According to DFT-PBEsol, Rb2Ni3S4 (space group Fmmm) (-2.25% uniaxial strain along [010]) has an average volume per atom of 21.5 A^3/atom.

At the DFT-PBEsol level, tetragonal CaSrSn2O6 (space group No. 123) (remark: doubtful) shows a hole conductivity effective mass (directional harmonic mean) of 1.002 m₀.

According to DFT-PBE, monoclinic MnFe3B4 (space group No. 6) has a net magnetization of 0.68 μ_B/atom.

At the r2SCAN+rVV10 level, Ge2Al2Se5 (space group P-3m1) (remark: doubtful) shows an electronic density of states near the Fermi level (within about 0.2 eV) of 0.033 states/eV per atom.

According to HSE06@PBE, monoclinic Li2TaNbO6 (space group No. 5) (under uniaxial strain of -1% in the [001] direction) has a calculated minimum vertical band gap of 5.723 eV.

At the PET-OMat-S (machine-learned potential) level, orthorhombic ordered Sn0.5Ge0.5O2 (space group No. 65) (under uniaxial strain of +1.2% in the [010] direction) shows a total energy per atom referenced to zero strain of 1.745 meV/atom and an axial stress under uniaxial loading (tensile positive) of 4.058 GPa.

At the SevenNet-0 (machine-learned potential) level, rutile HfO2 (space group No. 136) shows an average volume per atom of 12.7 A^3/atom. Experiment gives HfO2 (P21/c) a volume of 11.53 Å³/atom (diffraction).

According to MACE-MPA-0 (machine-learned potential), zinc-blende AlSb (under uniaxial strain of +0.5% in the [111] direction) has an average volume per atom of 30.0 A^3/atom. Measurements on unstrained AlSb (F-43m) find a volume of 28.86 Å³/atom (diffraction).

According to PET-OMAD-S (machine-learned potential), Ge3Si7 (space group R3m) (+1.6% biaxial strain in the (010) plane, other dimensions held) has a total energy per atom referenced to zero strain of 6.394 meV/atom and a mean biaxial stress (tension positive) of 2.963 GPa.

At the DFT (LDA) level, hexagonal HfCd2 (space group No. 194) shows an electronic density of states near the Fermi level (within about 0.4 eV) of 0.961 states/eV per atom.

At the vdW-DF2 level, orthorhombic NbSnO4 (space group No. 65) (under an applied pressure of 9 GPa) shows an average volume per atom of 12.9 A^3/atom.

At the DFT-r2SCAN level, K2GeBr6 (space group P4/mnc) (remark: doubtful) shows a hole conductivity effective mass (directional harmonic mean) of 1.205 m₀.

According to DFT-PBE, orthorhombic Ta2TiAl9 (space group No. 69) has an E_form of -0.35 eV/atom.

According to DFT-PBEsol, SnGe2Se3 (space group P4/mmm) has a calculated band gap of 0.00 eV.

According to HSE06@PBE, monoclinic ordered In0.75Ga0.25Se (space group No. 6) has a calculated minimum vertical band gap of 1.060 eV.

According to HSE06@PBE, a sheet of AsP (-0.75% in-plane biaxial strain) has a calculated band gap of 1.03 eV.

At the GW (G0W0 from PBE) level, cubic BaSnO3 (space group No. 221) shows a calculated minimum vertical band gap of 1.821 eV. Measurements on BaSnO3 (Pm-3m) find a smallest direct gap of 3.57 eV (cubic perovskite, single crystal, 300 K, STEM-EELS).

According to HSE06@PBE, 4H-SiC (space group P63mc) has a calculated minimum vertical band gap of 4.417 eV. As measured, SiC (cubic, F-43m) has a smallest direct gap of 6.0 eV (300 K).

At the LAK level, tetragonal CrFePtNi (space group No. 99) (remark: doubtful: it includes the strain energy of another functional's geometry) shows an E_form of -0.01 eV/atom.

At the LAK level, L12 Fe3Ga (under uniaxial strain of -0.8% in the [001] direction) shows an electronic density of states near the Fermi level (within about 0.2 eV) of 0.463 states/eV per atom, a mean Fermi velocity ⟨vF⟩ of 4.217 10⁵ m/s, a near-EF spin polarization of -23.71 % and a largest atomic spin magnetic moment of 2.697 μ_B. Experiment gives unstrained Fe3Ga (Fm-3m) an ordered moment of 2.18 μB (for Fe, 298 K, site D).

According to DFT-r2SCAN, monoclinic Sr3Si2Sb4 (space group No. 15) has a lowest optical phonon frequency at Γ (imaginary shown as negative) of 39.06 cm⁻¹.

At the DFT-PBEsol level, tetragonal Fe3PdPtNi (space group No. 99) (remark: not the ground state) shows a calculated band gap of 0.00 eV.

According to DFT-PBEsol, monoclinic CoZnSe2 (space group No. 8) has a mean distance d_avg of the 4 nearest atoms from the Se site of 2.380 Å.

According to PET-OMAD-S (machine-learned potential), wurtzite AlAs has a lowest optical phonon frequency at Γ (imaginary shown as negative) of 63.43 cm⁻¹.